DFT results

Pb5S4Te (C2/m), (010) surface, 8.6 Å film by HSE06 hybrid DFT -> ionization potential 5.15 eV
W4NbMoC6 (Cm, #8) by SevenNet-l3i5 (machine-learned potential) -> shear modulus (Hill average) 170.2 GPa, Young's modulus (Hill average) 437.9 GPa, highest zone-centre vibration of the computed cell 712.4 cm⁻¹, energy of mixing from W2MoC3 and W2NbC3 in the Cm structure -3.636 meV/atom, Poisson's ratio (Hill average) 0.287, longitudinal speed of sound in a polycrystal 6.640 km/s
alpha-quartz silica, neutral Li interstitial, 27-site supercell, μ_O at the O-rich limit by revPBE (remark: doubtful: it includes the strain energy of another functional's geometry) -> formation energy 1.93 eV
Y5Sc3In4N12 (I-4m2, #119) by r²SCAN+rVV10 -> volume 13.2 Å³/atom
rhombohedral BiFeO3 (R3c), neutral Fe vacancy, 30-atom cell by r2SCAN meta-GGA -> largest spin moment on one atom 3.748 μB
Zn2STe (R3m) by DFT-LDA -> computed gap between filled and empty levels 0.196 eV
SrS2 (strontium disulfide) (I4/mcm, #140) by DFT (PBEsol) -> computed widest gap near the Fermi level 1.163 eV, computed gap between filled and empty levels 1.163 eV [measured: SrS2 (C2/c): band gap 2.47 eV (nanostructure, diffuse reflectance)]
MgP2O6 (magnesium metaphosphate) (C2/m, #12) by r2SCAN meta-GGA -> electron effective mass 0.47 m_e
TiGeSi, (010)-cut slab, thickness: approx. 9 Å, indexing: ordered cell, substitution: Pd for outermost Ge by DFT (PBEsol) -> density of states within about 0.2 eV of the Fermi level 0.696 states/eV per atom
Zn2SiO4 (zinc silicate) (Pbam, #55), (010)-oriented surface, 14.0 Å thick film by PBE+D3(BJ) -> ionization potential 5.54 eV
Sc3InAlN5 (I4mm, #107) by DFT (PBE) -> electron effective mass 0.26 m_e
Ti2ZnSi (Pmmm), (110) surface, 4.5 Å film by DFT (PBE) -> work function 4.49 eV
BiSb3Te6 (Cm), sheet, 1 layer by PBE+D3(BJ) -> cleavage energy 0.46 J/m2
silicon-XII, (10-11)-oriented surface, H-capped slab of thickness 19.8 Å by HSE06 hybrid DFT -> computed smallest direct gap 1.009 eV [measured: bulk Si (Fd-3m): smallest direct gap 3.5 eV (298 K, at zone centre)]
rocksalt thallium bromide (Fm-3m, #225), (001)-oriented surface, 6.8 Å thick film by PBE+rVV10L -> electron affinity 2.53 eV
BaTlSiH (P3m1), (11-20) surface, 4.5 Å film by DFT (PBEsol) -> electron affinity 3.35 eV